compound & space group & case & measured & functional & remark & volume per atom [Å³/atom] \\
\hline
Sc₃S₂ & R3̄m & -4.5% biaxial strain parallel to (101̄0) & - & PET-OMAD-S (machine-learned potential) & - & 17.9 \\
La₂Ni₂O₅ & C2/c & under an applied pressure of 6 GPa & - & DFT-PBEsol & doubtful & 11.6 \\
half-Heusler ErNiSb & F4̄3m & -1% biaxial strain parallel to (110) & unstrained ErNiSb (F-43m): volume 20.55 Å³/atom (diffraction) & DFT-HSE06 & - & 20.4 \\
DyNiAl₂ & Cmcm & - & - & DFT-PBEsol & - & 17.3 \\
C₁₈Br₆ & Fdd2 & under an applied pressure of 4.5 GPa & C18Br6 (Fdd2) at ambient pressure: volume 19.28 Å³/atom (150 K, diffraction) & HSE06+D3(BJ) & - & 15.7 \\
Y₂AuPt₃ & P4mm & - & - & vdW-DF-cx & - & 19.2 \\
BaNbAs₂O₈ & P3̄m1 & - & - & DFT-r2SCAN & - & 16.1 \\
C23H25NO4 & P-1 & - & volume 9.66 Å³/atom (173 K, diffraction) & HSE06+D3(BJ) & doubtful: the cell isn't fully relaxed & 9.4 \\
Zr₂AgGa₃ & R3̄m & - & - & DFT-r2SCAN & - & 17.5 \\
LuNb₂Al₄ & I4/mmm & - & - & optB88-vdW & - & 18.3 \\
C₈H₂₀Cu₂I₂N₄S₄ & P1̄ & - & volume 12.75 Å³/atom (296 K, diffraction) & HSE06+D3 & - & 12.5 \\
TiMoCo₆ & I4/mmm & - & - & DFT-r2SCAN & - & 11.1 \\
Mg₆Zn₄CdSi & Cmmm & - & - & DFT-PBEsol & - & 17.9 \\
W₂MoCo₃ & Pmm2 & - & - & DFT-HSE06 & - & 12.8 \\
LaLuH₂O₂S₂ & Pm & - & - & DFT-r2SCAN & - & 16.5 \\
MoCo2Ti & I-4m2 & at 10 GPa & - & DFT-r2SCAN & - & 12.3 \\
Mo₈Zn & I4/mmm & - & - & DFT-PBEsol & - & 15.2 \\
Pb₃Sn₃S₄Se₂ & P3m1 & -3% uniaxial deformation along [112̄0] & - & DFT-r2SCAN & doubtful: the cells may differ in a second way, such as a distortion that only some of them made, so their differences needn't come from the stated change & 26.7 \\
V2MoAl & P42/mmc & -1.5% uniaxial strain along [110] & - & MACE-MPA-0 (machine-learned potential) & - & 14.4 \\
BiSbTe₂Se₂ & Cm & under an applied pressure of 0.5 GPa & - & DFT-PBEsol & doubtful: the cell's symmetry or starting geometry may have kept it from a lower structure & 31.2 \\
C₁₄H₁₄N₄O₆ & P1̄ & under an applied pressure of 3 GPa & C14H14N4O6 (P-1) at ambient pressure: volume 9.58 Å³/atom (150 K, diffraction) & PET-OMat-S+D3(BJ) (machine-learned potential) & - & 7.9 \\
CaY2O4 & Fd-3m & - & - & MACE-MPA-0+D3(BJ) (machine-learned potential) & - & 15.9 \\
Ag₂CdSiSe₂Te₂ & Fmm2 & +2% biaxial strain parallel to (001) & - & PET-OMAD-S (machine-learned potential) & - & 28.1 \\
Pd2Si3 & P63/mmc & - & - & DFT-r2SCAN & - & 15.7 \\
CaCu2O3 & Pmmn & - & - & optB88-vdW & - & 12.7 \\
BaPbAs & P21/m & - & - & DFT-r2SCAN & - & 34.1 \\
Bi2Te3 & R-3m & at 2 GPa & Bi2Te3 (R-3m) at ambient pressure: volume 33.95 Å³/atom (diffraction) & vdW-DF & - & 35.3 \\
ZnCu₂In₂S₅ & P1 & - & - & PET-OMAD-S (machine-learned potential) & - & 20.5 \\
CaMg₂Ir & Cmcm & +0.5% biaxial strain parallel to (001) & - & PET-OMAD-S (machine-learned potential) & - & 21.6 \\
X2-yttrium monosilicate & C2/c & -2% biaxial strain parallel to (001) & unstrained Y2SiO5 (C2/c): volume 13.83 Å³/atom (diffraction) & SevenNet-l3i5 (machine-learned potential) & - & 13.6 \\
IrCr2SbO8 & Cmmm & - & - & CHGNet 0.3.0 (machine-learned potential) & - & 11.0 \\
Nb2NiBi & P21/m & +1% biaxial strain in the (010) plane & - & r2SCAN+SOC & - & 18.4 \\